First-principles data

## NiMo2 (P-3m1)
EAM (force field) results
remark: doubtful: the cell is unstable against strain in DFT
incompressibility: 98 GPa

## Ta2WCN2 (Amm2), +3% uniaxial strain along [010]
DFT-PBE results
longest center-to-vertex distance in the Ta coordination polyhedron: 2.206 Å
mean lateral strain ε_lat: -0.800 %

## MgZnHf2O6 (R3)
DFT-PBEsol results
remark: doubtful
hole effective mass (harmonic mean over directions): 2.138 m_0

## PtGe2 (Cmce)
DFT-r2SCAN results
cell volume per atom: 17 Å^3/atom
experiment: PtGe2 (Pnnm): volume 17.39 Å³/atom (diffraction)

## MnFe3Ni12 (P4/mmm), -0.8% isotropic strain within the (001) plane
DFT-PBEsol results
electronic density of states near the Fermi level (within about 0.4 eV): 0.842 states/eV per atom
spin polarization P close to the Fermi level: -37.85 %
largest on-site spin moment: 3.098 μB
strain energy Es: 1.338 meV atom⁻¹
average in-plane stress (tensile positive): -2.479 GPa

## Ba2NiAs2O8 (C2/m)
PBE+U results
cell volume per atom: 18 Å^3/atom

## NiSi (Fm-3m)
DFT-PBEsol results
electronic density of states near the Fermi level (within about 0.2 eV): 0.568 states/eV per atom
avg. Fermi velocity vF: 8.158 10⁵ m/s
energy relative to the P213 phase: 469.1 meV atom⁻¹

## BaCu2O2 (I41/amd), -1.5% isotropic strain within the (100) plane
PW91 results
electron effective mass: 0.35 m_0

## LiInO2 (I41/amd), at 10 GPa
HSE06@PBE results
calculated lowest direct band-gap energy E_dir: 4.494 eV

## SiGe (Pmma), -0.5% isotropic strain within the (001) plane
DFT-PBE results
cell length a: 3.937 Å
unit-cell parameter b: 3.942 Å
lattice parameter c: 5.617 Å
crystallographic density Dx: 3.837 g/cc
avg. NN distance rNN: 2.399 Å
minimum first-shell coordination distance d_min of Si: 2.380 Å

## WMoSe3Te (P3m1)
DFT (LDA) results
cell volume per atom: 20 Å^3/atom

## β-Ge3N4 (P63/m), -2% uniaxial strain along [0001]
HSE06@PBE results
calculated lowest direct band-gap energy E_dir: 3.334 eV